Simulation summary

H8NC3Cl (space group P21/c), +2.4% uniaxial strain along [010], other dimensions held by DFT (r2SCAN) → ⟨dNN⟩ 1.158 angstrom, minimum first-shell coordination distance d_min of H 1.039 angstrom, maximum distance from H to its first-shell neighbors 1.096 angstrom
Cs2I3BrF2 (space group I4mm, no. 107) by r2SCAN+D3(BJ) → calculated lowest direct bandgap 1.845 eV
rhombohedral Sb2Te3 (space group R-3m, no. 166) by r2SCANh → calculated band-gap energy 0.50 eV; vs lab value: band gap = 0.3 eV (rhombohedral)
Ba2SBr2 (space group R-3m, no. 166), with the lattice vectors of Pb2SBr2 by rev-vdW-DF2 → elastic stiffness c33 66.21 GPa, elastic stiffness c44 26.08 GPa, Poisson's ratio (Hill) 0.375
Cd4Sb2S (space group I4/mmm, no. 139) by DFT (PBEsol) → volume per atom 26.7 Å³ per atom
C18H10Cl2As2O4 (space group P2_1/c, no. 14) by r2SCAN+D3(BJ) → volume per atom 11.3 Å³ per atom
tetragonal Mo2B by PET-OMAD-S (machine-learned potential) → volume per atom 11.9 Å³ per atom; vs lab value: volume = 12.15 Å³/atom (diffraction)
BaCuSO6 (space group P312, no. 149) by GAM → volume per atom 13.5 Å³ per atom
rock-salt RbF (space group Fm-3m), -1% uniaxial strain along [001] by HSE06@PBE → calculated lowest direct bandgap 7.981 eV; vs lab value: unstrained RbF (Fm-3m): optical gap = 9.5 eV (lowest absorption peak)
Pb4Ge3Sn (space group Cmm2, no. 35), +3% equibiaxial strain in (100), other strain components zero by optPBE-vdW → average DOS within approximately ±0.2 eV of the Fermi level 0.319 states/eV per atom
Pd5Ga (space group Pmmn) by DFT (r2SCAN) → Debye temperature from elastic wave velocities 198.0 K
NbSn4S8Se2 (space group P3m1), +3% shear strain between [11-20] and [0001] by r2SCAN+rVV10 → average DOS within approximately ±0.4 eV of the Fermi level 0.154 states/eV per atom, elastic strain energy 0.671 meV per atom, shear stress σs 0.309 GPa
C22H12S2 (space group P2_1, no. 4) by r2SCAN+D4 → conduction-band effective mass 1.89 m₀
Li2PdS2 (space group Cmc21) by PBEsol+DMFT → largest long-lived d-shell local moment in the paramagnetic state 0.020 Bohr magnetons, max. d-shell μ_inst 0.789 Bohr magnetons
Ni5PdIn9 (space group P31m, no. 157) by DFT (PBEsol) → incompressibility 111 GPa
Cu4I3Cl (space group P-43m, no. 215), (001) plane strained biaxially by -0.5% by DFT (PBEsol) → conduction-band effective mass 0.16 m₀
LiSnCl3 (space group Pm) by hybrid DFT (HSE06) → mean Li-site bond distance (CN = 4) 2.392 angstrom
MnCoAl (space group I4mm) by PBEsol+SOC → magnetic moment 0.97 Bohr magnetons per atom
MgMnRu2 (space group R-3m), -1.5% biaxial strain in the (0001) plane by SevenNet-0 (machine-learned potential) → elastic strain energy -2.419 meV per atom, average in-plane stress (tensile positive) -0.013 GPa
TaZn8 (space group I4/mmm, no. 139), with the lattice vectors of TaAu8 by DFT (r2SCAN) → ⟨dNN⟩ 2.862 angstrom, mean Zn-site bond distance (CN = 10) 2.872 angstrom
BeO (space group P4_2/mnm, no. 136), (100) plane strained biaxially by +3% by SCAN → calculated band-gap energy 7.66 eV; vs lab value: unstrained BeO (wurtzite, P63mc): band gap = 10.6 eV
Ga3BN3P (space group Cm, no. 8), at a pressure of 6 GPa by DFT (r2SCAN) → volume per atom 11.4 Å³ per atom
BaOsSbO6 (space group P312, no. 149) by DFT (r2SCAN) → density 6.427 g cm⁻³, ⟨dNN⟩ 2.062 angstrom, cell length a 5.311 angstrom, unit-cell edge length c 5.769 angstrom, mean Os-site bond distance (CN = 6) 1.980 angstrom
Sc3GaO (space group C2/c) by hybrid DFT (HSE06) → calculated band-gap energy 0.00 eV